Simulation summary

PET-OMAD-S (machine-learned potential) predicts that Ga2S3 [Imm2] (at 2 GPa) has a mean atomic volume of 20.2 Å3/atom. As measured, Ga2S3 (Cc) at ambient pressure has a volume of 21.34 Å³/atom (294 K, diffraction).
RPBE predicts that rhombohedral RbLiFBr [No. 160] has a mean atomic volume of 26.6 Å3/atom.